* Ti4VC2N3 (R3m): AM05 calculated VBM–CBM gap 0.00 eV
* Ge₅Te₆ (R-3m), under biaxial strain of +1% in the (0001) plane: TASK calculated VBM–CBM gap 0.00 eV
* Hg2ZnSe2Te (I-4m2): DFT-HSE06 calculated VBM–CBM gap 0.35 eV
* CdGeO₆Te (P-31m): rev-vdW-DF2 calculated VBM–CBM gap 0.00 eV
* MgSc4Al5 (P4/mmm), +3% biaxial strain in the (001) plane, other dimensions held: mBEEF calculated VBM–CBM gap 0.00 eV
* NTi₂Zn MAX phase: DFT-HSE06 calculated VBM–CBM gap 0.00 eV
* In3AsS3 (Cm), -2.25% biaxial strain in the (010) plane: DFT-HSE06 calculated VBM–CBM gap 1.40 eV
* AgC₂N₃ (Pnma): DFT-HSE06 (remark: doubtful: it relaxed to a cell whose proportions differ from the given one's by over 8%) calculated VBM–CBM gap 5.28 eV
* Al₂CSn (R-3m), constrained to the GaAl₂C lattice: HISS calculated VBM–CBM gap 0.00 eV
* Pd₃Se₇TaTe (Pm), uniaxial [001] strain of +1.2%: r2SCAN+SOC calculated VBM–CBM gap 0.00 eV
* Fe3Si (Fm-3m), no spin: DFT-PBEsol calculated VBM–CBM gap 0.00 eV [expt.: Fe3Si (Fm-3m): band gap = 0 eV (metallic, no gap)]
* AuPt₅ (Cmmm): DFT-HSE06 calculated VBM–CBM gap 0.00 eV
* Cu₂MgN₄W (I-42m): DFT-PBEsol calculated VBM–CBM gap 0.00 eV
* Sr3SnS (Pm-3m): DFT-HSE06 calculated VBM–CBM gap 0.40 eV
* HfNi₂Ru₂Ti₂Zr (P-4m2): DFT-HSE06 calculated VBM–CBM gap 0.00 eV
* HfIr (P4/mmm): MS2 calculated VBM–CBM gap 0.00 eV
* Hg4Zn2S3Te3 (P3m1), at 3 GPa: r2SCANh (remark: doubtful: the run may have ended in a false, metastable or unconverged electronic or spin state) calculated VBM–CBM gap 0.28 eV
* powellite (CaMoO₄): DFT-HSE06 calculated VBM–CBM gap 5.05 eV [expt.: band gap = 4.76 eV (single crystal, optical absorption edge)]
* Co₂FeRh (I-4m2): DFT-HSE06 calculated VBM–CBM gap 0.00 eV
* CrHf₂Pt (P4/mmm): DFT-HSE06 calculated VBM–CBM gap 0.00 eV
* As₂CrMn (Pmn2₁), under biaxial strain of +1% in the (100) plane: DFT-HSE06 (remark: doubtful: it relaxed to a cell whose proportions differ from the given one's by over 8%) calculated VBM–CBM gap 0.00 eV
* thortveitite-type In₂O₇Si₂, uniaxial [001] strain of +1.6%, laterally clamped: DFT-HSE06 calculated VBM–CBM gap 4.65 eV
* LiNbIrAl (P-42m), +0.8% biaxial strain in the (100) plane: r2SCAN+SOC calculated VBM–CBM gap 0.00 eV
* AlBa₂Zn (Imm2), ε_biax = -2.25% in the (100) plane, all other strains zero: DFT-HSE06 calculated VBM–CBM gap 0.00 eV